DFT results

According to SevenNet-l3i5 (machine-learned potential), CrAu3 (space group #139) (remark: without LO-TO splitting) has a highest Γ-point phonon frequency of 146 cm-1.
At the DFT-PBEsol level, Sr3Sc2O6 (space group #139) (+6.75% shear strain between [100] and [001]) shows a me* of 1.32 m_0.
According to r2SCAN-L, Hf2VB6 (space group #191) has an E_f of -0.84 eV atom⁻¹.
At the DFT-r2SCAN level, Hf2Co3NiSi4 (space group #21) shows a length of lattice vector a of 5.235 Å, a unit-cell parameter b of 9.584 Å, a lattice parameter c of 5.235 Å, a ρ_calc of 8.912 g cm⁻³ and an avg. NN distance rNN of 2.346 Å.
Measurements on Sb2O3 (Fd-3m) find a volume of 17.34 Å³/atom (diffraction). At the rev-vdW-DF2 level, Sb2O3 (space group #63) shows a V/N of 17.1 A^3/atom.
According to SG4, Sr2CoGe (space group #160) (+2% uniaxial strain along [0001]) has a density of electronic states g(E) within roughly 0.2 eV on either side of the Fermi level of 1.025 states/eV per atom, an elastic strain energy of 1.171 meV atom⁻¹ and a stress along the uniaxial loading direction (positive for tension) of 0.705 GPa.
According to DFT-r2SCAN, MoTlO4 (space group Cmmm) has a density of electronic states g(E) within roughly 0.2 eV on either side of the Fermi level of 0.057 states/eV per atom, a spin polarization ratio near the Fermi energy of 90.69 %, a GH of 59.91 GPa, a Young's modulus (Voigt–Reuss–Hill average) of 161.3 GPa, a maximum atom-resolved spin moment of 0.883 Bohr magnetons and a ν_VRH of 0.346.
At the DFT-r2SCAN level, W3CrB4 (space group #44) (-1.5% uniaxial strain along [100]) shows a length of lattice vector a of 3.031 Å, a unit-cell parameter b of 3.101 Å, a lattice parameter c of 16.71 Å, a ρ_calc of 13.68 g cm⁻³, an avg. NN distance rNN of 2.056 Å and a minimum distance from W to its nearest neighbors of 2.273 Å.
At the DFT (LDA) level, Ti3AuIn2 (space group #123) shows a V/N of 17.3 A^3/atom.
According to revTPSS, Ga2BN3 (space group Imm2) (at 5 GPa) has a harmonic mean of the directional hole effective masses of 0.468 m_0.
At the DFT-HSE06 level, In2P2SnO8 (space group #147) shows a calculated lowest direct bandgap of 3.849 eV.
At the HSEsol level, Ag4InSnSb2 (space group #115) shows a calculated band gap of 0.00 eV.
At the DFT-PBEsol level, AgCu2S2O10 (space group C2/m) (-2% uniaxial strain along [010]) shows a spectral reflectance at 589 nm of 11.22 %, a refractive index at 589 nm of 1.030, an extinction coefficient κ (λ = 589 nm) of 0.721, a refractive index at 193 nm of 2.064 and an extinction coefficient κ (λ = 193 nm) of 0.208.
At the DFT (LDA) level, Nb6FeAl2 (space group #189) (remark: doubtful: it includes the strain energy of another functional's geometry) shows an E_f of -0.15 eV atom⁻¹.
At the EAM (force field) level, Co2Ag3Al2 (space group #12) (remark: doubtful: it relaxed to a cell whose proportions differ from the given one's by over 8%; without LO-TO splitting) shows a highest Γ-point phonon frequency of 300 cm-1.
At the DFT-PBEsol level, Ca2OsBiO6 (space group #148) (remark: doubtful: the cell isn't fully relaxed) shows a magnetic moment of 0.29 Bohr magnetons per atom.
According to DFT (LDA), β-AgGaO2 (+1% biaxial strain in the (100) plane) (remark: doubtful: the gap is so narrow that the bands may be inverted) has a me* of 0.19 m_0.
At the DFT-r2SCAN level, MgPbSnTe3 (space group #156) (-1.5% uniaxial strain along [0001]) shows an elastic strain energy of 1.110 meV atom⁻¹ and a stress along the uniaxial loading direction (positive for tension) of -0.738 GPa.
At the HISS level, UBiTe (space group #129) shows a maximum atom-resolved spin moment of 2.770 Bohr magnetons.
At the WC level, Cu2Sb2O2SSe (space group #99) (remark: doubtful: it includes the strain energy of another functional's geometry) shows an E_f of -0.63 eV atom⁻¹.
According to HSE06+D3(BJ), NaCuBi2O2S2 (space group #115) has a calculated band gap of 1.73 eV.
At the revTPSS level, CoCuO4 (space group #65) shows a density of electronic states g(E) within roughly 0.2 eV on either side of the Fermi level of 0.670 states/eV per atom, a spin polarization ratio near the Fermi energy of -24.77 % and a maximum atom-resolved spin moment of 0.960 Bohr magnetons.
At the SCAN+rVV10 level, Mg2HfIn (space group P4/mmm) shows an E_f of -0.17 eV atom⁻¹.
According to DFT-r2SCAN, BaLaFeO4 (space group #107) has a density of electronic states g(E) within roughly 0.2 eV on either side of the Fermi level of 0.208 states/eV per atom, a spin polarization ratio near the Fermi energy of -72.25 % and a maximum atom-resolved spin moment of 3.943 Bohr magnetons.
At the MS-B86bl level, ScCoZn (space group Imma) (+2% biaxial strain in the (100) plane) shows a density of electronic states g(E) within roughly 0.2 eV on either side of the Fermi level of 0.592 states/eV per atom.
According to DFT-PBEsol, MgSc2Ru (space group #123) has a density of electronic states g(E) within roughly 0.2 eV on either side of the Fermi level of 0.524 states/eV per atom, a mean magnitude of the group velocity on the Fermi surface of 3.388 10⁵ m/s, a GH of 38.39 GPa, a Young's modulus (Voigt–Reuss–Hill average) of 97.70 GPa, an elastic constant C11 of 182.8 GPa and an elastic constant C12 of 35.82 GPa.
At the DFT-r2SCAN level, NbVO5 (space group #9) (+3% uniaxial strain along [010]) shows a largest O–ligand distance in the first coordination shell of 2.169 Å and a mean lateral strain ε_lat of -0.761 %.
At the DFT-HSE06 level, MgSn3N4 (space group Pm-3m) shows a density of electronic states g(E) within roughly 0.2 eV on either side of the Fermi level of 0.173 states/eV per atom, a GH of 94.98 GPa, a Young's modulus (Voigt–Reuss–Hill average) of 241.0 GPa, an elastic constant C11 of 278.6 GPa, an elastic constant C12 of 121.0 GPa and an elastic constant C44 of 107.6 GPa.
According to DFT-HSE06, MgCd3SSe3 (space group P3m1) (-4.5% biaxial strain in the (0001) plane, other dimensions held) has a calculated lowest direct bandgap of 2.094 eV, an elastic strain energy of 46.83 meV atom⁻¹ and a ⟨σ∥⟩ (tension positive) of -6.421 GPa.
According to HSE06+D3(BJ), C2H4O2SSe (space group Pc) (at 3 GPa) has a softest optical mode frequency at q = 0 (negative if unstable) of 41.29 cm-1.
According to DFT-r2SCAN, MgSc3Ru6Ni2 (space group #160) (on the lattice of YSc3Ru6Ni2) has an avg. NN distance rNN of 2.705 Å and a mean Mg-site bond distance (CN = 16) of 3.037 Å.
At the DFT-PBEsol level, Ru2Ir3Co (space group #38) (+1% uniaxial strain along [100]) shows a largest Ir–ligand distance in the first coordination shell of 2.746 Å and a mean lateral strain ε_lat of -0.247 %.